Calculated properties

At the a Pourbaix diagram (r²SCAN, with tabulated energies of ions and oxides) level, zinc-blende magnesium selenide (pH: 7) shows a Pourbaix decomposition energy at pH 7 and 1.23 V of 3.54 eV/atom, a dissolved plus gaseous atom fraction on an O- and H-free basis (pH = 7, E = 1.23 V) of 100 % and a PBR based on oxygen-containing solid products (pH 7, 1.23 V) of 0.0.

According to a Pourbaix diagram (r²SCAN, with tabulated energies of ions and oxides), Ga2GeSe (space group I-42d) (pH: 7) has a Pourbaix decomposition energy at pH 7 and 1.23 V of 4.41 eV/atom, a dissolved plus gaseous atom fraction on an O- and H-free basis (pH = 7, E = 1.23 V) of 50 % and a PBR based on oxygen-containing solid products (pH 7, 1.23 V) of 0.6.

At the a Pourbaix diagram (r²SCAN, with tabulated energies of ions and oxides) level, TiGeO4 (space group Cmmm) (pH: 7) shows a Pourbaix decomposition energy at pH 7 and 1.23 V of 0.02 eV/atom, a dissolved plus gaseous atom fraction on an O- and H-free basis (pH = 7, E = 1.23 V) of 50 % and a PBR based on oxygen-containing solid products (pH 7, 1.23 V) of 0.5.

According to a Pourbaix diagram (r²SCAN, with tabulated energies of ions and oxides), A-type lanthana (pH: 7) has a Pourbaix decomposition energy at pH 7 and 1.23 V of 0.43 eV/atom, a dissolved plus gaseous atom fraction on an O- and H-free basis (pH = 7, E = 1.23 V) of 100 % and a PBR based on oxygen-containing solid products (pH 7, 1.23 V) of 0.0.

At the a Pourbaix diagram (r²SCAN+U, with tabulated energies of ions and oxides) level, inverse trirutile Cr2WO6 (space group P42/mnm) (pH: 7) shows a Pourbaix decomposition energy at pH 7 and 1.23 V of 0.20 eV/atom, a dissolved plus gaseous atom fraction on an O- and H-free basis (pH = 7, E = 1.23 V) of 100 % and a PBR based on oxygen-containing solid products (pH 7, 1.23 V) of 0.0.

At the a Pourbaix diagram (r²SCAN, with tabulated energies of ions and oxides) level, YVO4 (space group I41/amd) (pH: 7) shows a Pourbaix decomposition energy at pH 7 and 1.23 V of 0.00 eV/atom, a dissolved plus gaseous atom fraction on an O- and H-free basis (pH = 7, E = 1.23 V) of 0.00 % and a PBR based on oxygen-containing solid products (pH 7, 1.23 V) of 0.0.

According to a Pourbaix diagram (r²SCAN, with tabulated energies of ions and oxides), Ga3Fe5 (space group Cmmm) (pH: 7) has a Pourbaix decomposition energy at pH 7 and 1.23 V of 4.25 eV/atom, a dissolved plus gaseous atom fraction on an O- and H-free basis (pH = 7, E = 1.23 V) of 0.00 % and a PBR based on oxygen-containing solid products (pH 7, 1.23 V) of 2.0.

At the a Pourbaix diagram (r²SCAN+rVV10, with tabulated energies of ions and oxides) level, Sn2Ni6B (space group Fm-3m) (pH: 7) shows a Pourbaix decomposition energy at pH 7 and 1.23 V of 3.38 eV/atom, a dissolved plus gaseous atom fraction on an O- and H-free basis (pH = 7, E = 1.23 V) of 56 % and a PBR based on oxygen-containing solid products (pH 7, 1.23 V) of 1.3.